Calculated properties

Q: What does PBE+D3(BJ) give for Ga4Te3S in P3m1 ((0001) biaxial strain, ε = -2%)?
A: The energy relative to the unstrained cell is 6.915 meV/atom and the mean in-plane stress, positive in tension is -1.959 GPa.

Q: What does r²SCAN give for TiTaSi2 in P-6m2 (under uniaxial strain of +2.4% in the [001] direction) (remark: doubtful)?
A: The energy relative to the unstrained cell is 1.473 meV/atom.

Q: What does BLYP give for hexagonal VB2 ((0001) biaxial strain, ε = -2%)?
A: The volume is 8 Å³ per atom.
As measured, unstrained VB2 (P6/mmm) has a volume of 7.93 Å³/atom (295 K, diffraction).

Q: What does PET-OMAD-S (machine-learned potential) give for Al2AsBi in R3m?
A: The lowest optical phonon at the zone centre (negative if imaginary) is 49.88 cm⁻¹.